Computed values

## zinc indium sulfide (Zn5In2S8) (I-4m2)
DFT-HSE06 results
computed direct gap E_g,dir: 2.654 eV
lab value: Zn5In2S8 (P3m1): band gap 2.88 eV (powder, diffuse reflectance)

## Lu2CCl2 (R-3m), at 2 GPa
B1WC results
computed direct gap E_g,dir: 1.938 eV

## KGaSiS4 (I-4)
DFT-PBEsol results
computed direct gap E_g,dir: 3.156 eV

## rubidium hafnium telluride (Rb4HfTe4) (I-42m)
DFT (LDA) results
computed direct gap E_g,dir: 1.990 eV

## CuGaTe2 (copper gallium telluride) (Pm), +1.6% biaxial strain in the (001) plane
HSE06+D3(BJ) results
computed direct gap E_g,dir: 0.871 eV
lab value: unstrained CuGaTe2 (chalcopyrite, I-42d): band gap 1.18 eV

## Zn6SSe2Te3 (Pm)
HSE06@PBE results
computed direct gap E_g,dir: 1.856 eV

## ZnSnAsP (I2_12_12_1), +3.6% uniaxial strain along [100], other dimensions held
DFT-PBEsol results
remark: doubtful: the gap is so narrow that the bands may be crossed or inverted
computed direct gap E_g,dir: 0.099 eV

## Mg2Cd3S3Se2 (Imm2)
DFT-HSE06 results
computed direct gap E_g,dir: 2.365 eV

## Sr5Bi2OS (P4/mmm)
DFT-HSE06 results
computed direct gap E_g,dir: 1.453 eV
Hill shear modulus: 28.51 GPa
aggregate Young's modulus Y (VRH): 69.65 GPa
elastic stiffness coefficient c11: 83.59 GPa
elastic stiffness coefficient c12: 18.52 GPa
elastic stiffness coefficient c13: 21.94 GPa

## magnesium indium oxide (Mg2In2O5) (P6_3/mmc)
WC results
computed direct gap E_g,dir: 1.686 eV

## Lu2OS2 (P2_1/c), at 10 GPa
DFT-PBEsol results
computed direct gap E_g,dir: 2.300 eV

## Rb2ScSbS4 (P2/m)
DFT-r2SCAN results
computed direct gap E_g,dir: 1.894 eV